DFT results

tetragonal Cd3Sn2MgO6 (space group P4mm, tetragonal), at 1.5 GPa | LDA | calculated band gap 0.00 eV
Cs2Zn3N2Se (space group P6/mmm) | PBE | calculated band gap 0.33 eV
orthorhombic PdNiGe2 (space group Pmn2_1, orthorhombic), +2% uniaxial strain along [010] | PBE | calculated band gap 0.00 eV
Sn2Ge5Si (space group P3m1), -2.4% biaxial strain in the (0001) plane, other dimensions held | PBE0 | calculated band gap 0.00 eV
trigonal Sb3AlB2P6 (space group P31m, trigonal) | PBE | calculated band gap 0.00 eV
tetragonal LiBeP (space group P4/nmm, tetragonal) | GW (G₀W₀@PBE) | calculated band gap 2.02 eV
Rb3NbO8 (space group I-42m) | revTPSS | calculated band gap 2.82 eV
orthorhombic ordered Hf0.5Ti0.5O2 (space group Cmmm, orthorhombic), on the lattice of GeTiO4 | HSE06 | calculated band gap 4.10 eV; vs observed: Hf0.5Ti0.5O2 (orthorhombic, Pbcn): optical gap = 3.42 eV (nanostructure, nanocrystalline sputtered film, allowed indirect transition, optical transmission)
tetragonal InAlPSb (space group P-4m2, tetragonal) | PBEsol+D3 (remark: doubtful: the gap is so narrow that the bands may be crossed or inverted) | calculated band gap 0.13 eV
hexagonal close-packed lanthanum, +2.4% uniaxial strain along [11-20], other dimensions held | LDA | calculated band gap 0.00 eV; vs observed: unstrained La (Fm-3m): band gap = 0 eV (a metal, no gap)
orthorhombic HfZr2AlN4 (space group Pmm2, orthorhombic) | r2SCAN | calculated band gap 0.00 eV
rhombohedral molybdenum disulfide, +1.5% biaxial strain in the (0001) plane | PBE0@PBE | calculated band gap 1.77 eV
w-aluminum nitride, -0.8% biaxial strain in the (10-10) plane | GLLB-SC | calculated band gap 6.87 eV; vs observed: unstrained AlN (wurtzite, P63mc): band gap = 6.2 eV (298 K)
trigonal SnSi4C (space group P3m1, trigonal) | LDA | calculated band gap 0.00 eV
trigonal PbSi5C6 (space group P3m1, trigonal) | PBE | calculated band gap 0.00 eV
Bi3SbTe6, sheet | SCAN | calculated band gap 0.88 eV